DFT results

With r2SCAN+D3, we obtain for chalcopyrite-type ZnGeP₂ a static dielectric constant of 12.0. When it is measured, the static permittivity is 11.48 (chalcopyrite).
Calculations on trirutile-type MgTa₂O₆ with HSEsol yield a static dielectric constant of 28.7. Experiment gives it a static permittivity of 30.5 (powder, microwave dielectric measurement).
With PBE+D3, we obtain for thenardite (Na₂SO₄) in Fddd a static dielectric constant of 5.5. When it is measured, the static permittivity is 7.9 (298 K).
Calculations on double perovskite Ba2MgWO6 in Fm-3m with DFT-LDA yield a static dielectric constant of 20.7. Experimentally, it has a static permittivity of 20 (perovskite, ceramic, microwave frequency).
Calculations on ZrSe3 in P21/m with DFT (PBE) yield a static dielectric constant of 12.8.
With PBEsol+U, we obtain for CdCr₂Se₄ spinel (remark: on the crystal relaxed again in that, with a U of 2.8 eV on Cr) a static dielectric constant of 13.8. As measured, it has a static permittivity of 14.9 (spinel, 80 K).
With HSEsol, we obtain for Sr₂CuO₂Br₂ in I4/mmm a static dielectric constant of 8.4.
Calculations on B2 CsBr with DFT-LDA yield a static dielectric constant of 7.1. Experiment gives CsBr (Pm-3m) a static permittivity of 6.38 (CsCl structure, 298 K, at 1.6 kHz).
With r2SCAN meta-GGA, we obtain for Mg₃(BO₃)₂ in Pnnm a static dielectric constant of 7.1. When it is measured, the static permittivity is 7.2 (powder, microwave dielectric measurement).
Calculations on beta-CdP₂ with RPBE yield a static dielectric constant of 12.0.
With revPBE, we obtain for chalcopyrite ZnSiP2 in I-42d a static dielectric constant of 12.4. Measurements on it find a static permittivity of 11.2.
With RPBE, we obtain for bismuthinite (Bi₂S₃) in Pnma (remark: it relaxed far from the starting structure) a static dielectric constant of 37.3. Experiment gives it a static permittivity of 100 (single crystal).
Calculations on Ba₃MgTa₂O₉ in P-3m1 with HSEsol yield a static dielectric constant of 26.6. Experiment gives it a static permittivity of 24 (ceramic, microwave frequency).
Calculations on chalcopyrite CuGaS₂ in I-42d with r2SCAN0 yield a static dielectric constant of 8.2. Experiment gives it a static permittivity of 7.6.
With PBE+D3, we obtain for 2H-MoSe2 in P63/mmc a static dielectric constant of 14.8. When it is measured, the static permittivity is 20 (in the basal plane).
With r2SCAN+D3, we obtain for dolomite CaMg(CO3)2 in R-3 a static dielectric constant of 7.4. As measured, it has a static permittivity of 6.8 (dolomite, at GHz frequency).
With r2SCAN+D4, we obtain for cubic BaSnO₃ in Pm-3m a static dielectric constant of 18.0. Measurements on BaSnO3 (Pm-3m) find a static permittivity of 20 (perovskite, ceramic).
Calculations on rock salt RbF with PBE+D3 yield a static dielectric constant of 6.8. When it is measured, the static permittivity is 6.5 (table mostly at 300 K).
Calculations on dysprosium gallium garnet (Dy₃Ga₅O₁₂) with r2SCAN+D3 yield a static dielectric constant of 12.3. Measurements on it find a static permittivity of 12.36 (two-terminal capacitance at 1 MHz).
With r2SCAN meta-GGA, we obtain for KVO3 in Pbcm a static dielectric constant of 12.9. As measured, it has a static permittivity of 9.5 (single crystal, along c).
Calculations on orthorhombic BiTaO₄ with HSE06 hybrid DFT yield a static dielectric constant of 49.3. In experiments on BiTaO4 (phase not stated), the static permittivity is 43.5 (ceramic, at microwave frequency).
With RPBE, we obtain for Li₂MoO₄ in R-3 a static dielectric constant of 5.8. Experiment gives Li2MoO4 (R-3) a static permittivity of 5.5 (ceramic, at microwave frequency).
With r2SCAN+rVV10, we obtain for ScF₃ in Pm-3m a static dielectric constant of 7.4.
With r2SCAN+rVV10, we obtain for NaCl-type SrS a static dielectric constant of 10.2. In the lab, it shows a static permittivity of 9.4.
Calculations on fergusonite LaNbO₄ with HSE06+D3 yield a static dielectric constant of 22.1. When it is measured, the static permittivity is 20 (ceramic, at microwave frequency).
Calculations on La₂MgTiO₆ in P2₁/c with DFT (PBE) yield a static dielectric constant of 36.4. Experimentally, La2MgTiO6 (P21/c) has a static permittivity of 29 (ceramic, microwave frequency).
Calculations on BaNiF₄ in Cmc2₁ with PBE+U yield a static dielectric constant of 11.8.
Calculations on hexagonal GaN with HSE06+D3 yield a static dielectric constant of 9.3. Measurements on it find a static permittivity of 9 (hexagonal, 298 K).
Calculations on rock salt CaS with r2SCAN0 yield a static dielectric constant of 10.0. Experimentally, it has a static permittivity of 9.3.
With DFT-LDA, we obtain for zinc blende GaAs in F-43m a static dielectric constant of 15.8. As measured, GaAs (F-43m) has a static permittivity of 12.9 (at 10 GHz).
With r2SCAN+rVV10, we obtain for BaZnP₂O₇ in P-1 a static dielectric constant of 8.6.
Calculations on β-GaS in P63/mmc with PBE+D3 yield a static dielectric constant of 8.8. Experiment gives it a static permittivity of 8.63 (average over crystal directions).